{"formula": "ordered MoS1.25Se0.75", "sg": "P3m1", "case": "(0001) in-plane biaxial strain of -1.2%", "xc": "PET-OMat-S+D3(BJ) (machine-learned potential)", "average volume per atom [Å³/atom]": 18}
{"formula": "Cu2Hg2N", "sg": "P4/mmm", "xc": "LDA", "remark": "doubtful: it relaxed to a cell whose proportions differ from the given one's by over 8%", "average volume per atom [Å³/atom]": 15}
{"formula": "PbSnHf2O6", "sg": "P4/mmm", "xc": "PET-OMAD-S (machine-learned potential)", "average volume per atom [Å³/atom]": 14}
{"formula": "Co2PtSi6", "sg": "P-3m1", "xc": "PBEsol", "average volume per atom [Å³/atom]": 14}
{"formula": "ordered SnGe0.5Si1.5N4", "sg": "Pm", "case": "uniaxially strained by -2.4% along [001]", "xc": "PBE", "average volume per atom [Å³/atom]": 12}
{"formula": "Nb2VRu3Si3", "sg": "Amm2", "xc": "SevenNet-0 (machine-learned potential)", "average volume per atom [Å³/atom]": 15}
{"formula": "BaSeO4", "sg": "F-43m", "xc": "PBE", "average volume per atom [Å³/atom]": 19, "measured": "BaSeO4 (Pnma): volume = 15.63 Å³/atom (293 K, diffraction)"}
{"formula": "WS3", "sg": "Pm-3m", "case": "+3% biaxial strain in the (001) plane", "xc": "PBEsol", "average volume per atom [Å³/atom]": 26}
{"formula": "LuIn2GaO6", "sg": "P-6m2", "xc": "MACE-MPA-0 (machine-learned potential)", "average volume per atom [Å³/atom]": 13}
{"formula": "NaMoSO", "sg": "R3m", "xc": "PBEsol", "average volume per atom [Å³/atom]": 13}
{"formula": "In5N2As3", "sg": "C2", "case": "(001) in-plane biaxial strain of -1%", "xc": "PBEsol", "average volume per atom [Å³/atom]": 22}
{"formula": "Hf3Nb5C2N6", "sg": "Amm2", "case": "(001) in-plane biaxial strain of -1%", "xc": "r2SCAN", "average volume per atom [Å³/atom]": 11}
{"formula": "Mg3ZnO4", "sg": "Pm-3m", "case": "-1.6% biaxial strain in the (001) plane", "xc": "PET-MAD-S 1.6 (machine-learned potential)", "average volume per atom [Å³/atom]": 9}
{"formula": "spinel MgAl2S4", "case": "(001) in-plane biaxial strain of -0.5%", "xc": "PBEsol", "average volume per atom [Å³/atom]": 19, "measured": "unstrained MgAl2S4 (Pnma): volume = 19.10 Å³/atom (diffraction)"}
{"formula": "ordered Sc0.25In0.75N", "sg": "Pm-3m", "case": "(001) in-plane biaxial strain of -4.5%", "xc": "SCAN", "average volume per atom [Å³/atom]": 12}
{"formula": "Si4C3Ge", "sg": "P-43m", "xc": "PBE", "average volume per atom [Å³/atom]": 13}